- alpha-MoSi2 (I4/mmm, #139): DFT-r2SCAN volume 13 Å³/atom; vs measured: volume 13.42 Å³/atom (diffraction)